Calculated properties

vdW-DF-cx run on HfSnS2Se2 in P3m1, selenium-site tellurium (next to 3 Sn), substituted fraction x = 1/8 finished: computed largest Eg near the Fermi energy = 0.329 eV, computed occupied-unoccupied gap = 0.329 eV
HSE06@PBE run on ordered ZnS0.25Se0.25Te0.5 in P3m1, neutral missing tellurium atom (site 2 of 2), 32 atoms/cell finished: computed largest Eg near the Fermi energy = 1.519 eV, computed occupied-unoccupied gap = 1.519 eV
PBEsol+D3 run on ordered Mg0.6Zn0.4O in Immm, zinc-site boron, substituted fraction x = 1/10 finished: computed largest Eg near the Fermi energy = 2.226 eV, computed occupied-unoccupied gap = 0.000 eV
HSEsol run on ordered W0.5Mo0.5SeTe in P-6m2, selenium-site phosphorus, dopant: P, 12.5% finished: computed largest Eg near the Fermi energy = 0.340 eV, computed occupied-unoccupied gap = 0.000 eV
HSE06 run on BaSrTi2O6 in R3m finished: computed largest Eg near the Fermi energy = 3.625 eV, computed occupied-unoccupied gap = 3.625 eV [measured: Ba0.5Sr0.5TiO3 (alloy, Pm-3m): optical gap = 3.96 eV (film)]
HSEsol run on SrTiO3 in P4/mmm, titanium-site vanadium, doped with 16.7% vanadium and biaxially strained by +1.5% in the (001) plane (remark: doubtful) finished: computed largest Eg near the Fermi energy = 2.085 eV [measured: undoped SrTiO3 (cubic perovskite, Pm-3m): band gap = 3.25 eV]
HSE06@PBE run on SiO2 in I4/mcm finished: computed largest Eg near the Fermi energy = 6.824 eV, computed occupied-unoccupied gap = 6.824 eV [measured: SiO2 (P3121): band gap = 8.6 eV (XPS valence edge plus core-level electron energy loss onset)]
PBE+D4 run on ordered In0.75Ga0.25Te0.25Se0.75 in P3m1, tellurium-site sulfur, substituted fraction x = 1/4 finished: computed largest Eg near the Fermi energy = 0.276 eV, computed occupied-unoccupied gap = 0.276 eV